Calculated properties

[HSE06 hybrid DFT] rhombohedral LaFeO3 (R-3c) (remark: doubtful): theoretical energy band gap = 1.93 eV
[rev-vdW-DF2] RhNiAl2 (Cm): theoretical energy band gap = 0.00 eV
[HSE06 hybrid DFT] BaRu₂C₂ (I4/mmm, tetragonal): theoretical energy band gap = 0.00 eV
[AM05] Si₄CGe₃ (P4̄m2, tetragonal): theoretical energy band gap = 0.00 eV
[RS-DDH] Li₂SiS₃ (Imm2, orthorhombic): theoretical energy band gap = 3.30 eV
[DFT-LDA] Se (Cmcm, orthorhombic): theoretical energy band gap = 0.35 eV; vs expt.: Se (P3121): band gap = 1.74 eV
[DSH] SnI₂ (R3̄m, rhombohedral): theoretical energy band gap = 2.67 eV; vs expt.: SnI2 (C2/m): band gap = 2.4 eV
[HISS] wurtz-stannite AgCd2GaSe4 (Pmn21): theoretical energy band gap = 1.97 eV; vs expt.: band gap = 1.7 eV (293 K, optical absorption edge)
[HSE06 hybrid DFT] Sb₃Te₂ (R3̄m, rhombohedral): theoretical energy band gap = 0.00 eV
[WC] YZrSb (I4/mmm): theoretical energy band gap = 0.00 eV
[DFT (PBEsol)] zinc-blende CdTe (F-43m): theoretical energy band gap = 0.65 eV; vs expt.: band gap = 1.5 eV (bulk)
[GAM] MnGaGe (P4/nmm, tetragonal), +2.25% shear strain between [110] and [001]: theoretical energy band gap = 0.00 eV
[PBEsol+SOC] Ru₂Co₂Ni (P2/m, monoclinic), -2% biaxial strain in the (001) plane: theoretical energy band gap = 0.00 eV
[OFR2] Au₂AgSn (P4/mmm, tetragonal): theoretical energy band gap = 0.00 eV
[GLLB-SC] ordered Ga₀.₅Al₀.₅N (P4/mmm, tetragonal), +1.5% uniaxial strain along [100]: theoretical energy band gap = 2.51 eV
[HSE06+D3(BJ)] Ti₂ZrS₄Se₂ (P3m1, trigonal): theoretical energy band gap = 0.35 eV
[revTPSS] ordered Mg₀.₅Zn₀.₅O (C2/m, monoclinic): theoretical energy band gap = 2.23 eV; vs expt.: Mg0.5Zn0.5O (alloy): band gap = 4.5 eV (film, metastable solid solution)
[DFT (PBEsol)] ordered MgS₀.₂₅Se₀.₇₅ (Pm3̄m, cubic), -0.5% uniaxial strain along [001]: theoretical energy band gap = 1.88 eV
[HSEsol] ZnLi₃ (Pm3̄m, cubic): theoretical energy band gap = 0.00 eV
[DD-RSH-CAM] CsRb₂Ir₃S₆ (Cm, monoclinic), +1% biaxial strain in the (001) plane: theoretical energy band gap = 2.72 eV
[r2SCAN+rVV10] In₂ZrF₆ (P3̄m1, trigonal), -2.4% biaxial strain in the (0001) plane: theoretical energy band gap = 3.28 eV
[rev-vdW-DF2] TaWCN (Pmn21): theoretical energy band gap = 0.00 eV
[r2SCAN meta-GGA] RbZnP (P6̄m2, hexagonal): theoretical energy band gap = 1.07 eV
[PBEsol+SOC] CoNi3Pd2 (P2/m): theoretical energy band gap = 0.00 eV